1. (001)-oriented VFe2Pt2 surface [C2/m], d_slab = 8.5 Å: PBEsol (remark: doubtful) net magnetization 0.9 μB per atom
2. MnCo3Ga4 [P4/mmm]: WC net magnetization 0.3 μB per atom
3. Fe2Pd8Au [C2/m], (001) surface, 11.8 Å film: HSE12 net magnetization 0.8 μB per atom
4. Sc2FeCo3, (10-10)-oriented slab, thickness ≈ 8 Å, indices referred to the ordered cell: AM05 net magnetization 0.8 μB per atom
5. Fe2P2O7 (ferrous pyrophosphate) [C2/m]: r²SCAN+rVV10 net magnetization 0.7 μB per atom
6. (010)-oriented MnZnF4 surface [P2_1/c], d_slab = 7.2 Å: HSE06 (remark: not the ground state) net magnetization 0.8 μB per atom
7. (100)-oriented Fe3PtNi3 surface [I4mm], d_slab = 5.1 Å: PBEsol (remark: doubtful: the cells may differ in a second way, such as a distortion that only some of them made, so their differences needn't come from the stated change) net magnetization 1.6 μB per atom
8. Mn4Ru8Sb3As [Pm-3m]: PBEsol net magnetization 1.0 μB per atom
9. (110)-oriented Ta5Mn4Fe surface [P4/mmm], d_slab = 8.6 Å: r2SCAN net magnetization 0.5 μB per atom
10. (11-20)-oriented BaMoF6 surface [R-3m], d_slab = 3.7 Å: HISS net magnetization 0.2 μB per atom
11. (110)-oriented MgSc2Fe surface [P4/mmm], d_slab = 4.4 Å: r2SCAN net magnetization 0.3 μB per atom
12. HfVS2Se2 [C2/m], two-dimensional structure, 1-layer-thick film: r²SCAN+D3(BJ) net magnetization 0.2 μB per atom
13. (10-10)-oriented Ba2NiF6 surface [P-3m1], d_slab = 9.9 Å: r²SCAN+rVV10 net magnetization 0.2 μB per atom
14. (110)-oriented Ni4Cu surface [I4/m], d_slab = 3.9 Å: vdW-DF-cx net magnetization 0.5 μB per atom
15. Co3Si, (100)-oriented slab, thickness ≈ 8 Å, Fe substituted for the outermost Co: HSE12s (remark: doubtful: the cells may differ in a second way, such as a distortion that only some of them made, so their differences needn't come from the stated change) net magnetization 1.8 μB per atom
16. (11-20)-oriented SrRuOsO6 surface [P312], d_slab = 7.9 Å: mBEEF (remark: doubtful) net magnetization 0.1 μB per atom
17. MnPtSeS3 [Pm]: rev-vdW-DF2 (remark: not the ground state; doubtful: it relaxed to a cell whose proportions differ from the given one's by over 8%) net magnetization 0.5 μB per atom
18. CoNiCu2 [P-6m2], (11-20) surface, 3.7 Å film: PBEsol net magnetization 0.6 μB per atom
19. Rb3Mn2Br7 [I4/mmm]: HLE16 (remark: not the ground state) net magnetization 0.8 μB per atom
20. UIrSi3 [I4mm]: MS-PBEl net magnetization 0.5 μB per atom; vs expt.: saturation moment per atom 0.132 μB (single crystal, in a saturating field, along c, 2 K, magnetisation)
21. FePd2Au [P4/mmm], (110) surface, 7.8 Å film: rMS-RPBEl net magnetization 1.0 μB per atom
22. Co (cobalt) [P6/mmm], (0001) slab, d_slab = 10.4 Å: HSE06 (remark: doubtful: the cells may be in different spin or electronic states, so their differences needn't come from the stated change) net magnetization 1.9 μB per atom
23. (10-10)-oriented BaRuV2O8 surface [P-3m1], d_slab = 9.5 Å: r²SCAN+D3(BJ)-ATM net magnetization 0.2 μB per atom
24. (11-20)-oriented CoNi2Zn surface [R-3m], d_slab = 6.3 Å: HSE06 (remark: doubtful: the run may have ended in a false, metastable or unconverged electronic or spin state) net magnetization 0.9 μB per atom
25. (001)-oriented FeCo4Ni4 surface [I4/mmm], d_slab = 6.9 Å: LDA net magnetization 1.3 μB per atom
26. (100)-oriented Mn5ZnGa2 surface [I4/mmm], d_slab = 7.5 Å: r2SCAN net magnetization 2.4 μB per atom
27. (110)-oriented MoFe2Al surface [Fm-3m], d_slab = 4.1 Å: LDA (remark: not the ground state) net magnetization 0.2 μB per atom
28. (11-20)-oriented CoPt2Pd surface [R-3m], d_slab = 4.1 Å: PBEsol net magnetization 0.9 μB per atom
29. IrCoGe2 [Fm-3m]: r2SCAN net magnetization 0.4 μB per atom
30. Sc2Mn2PbSi [Imma]: PBEsol net magnetization 0.7 μB per atom
31. Fe7Si [I4/mmm]: HISS net magnetization 2.4 μB per atom
32. (100)-oriented UPAs surface [P4/nmm], d_slab = 9.5 Å: r2SCAN net magnetization 0.6 μB per atom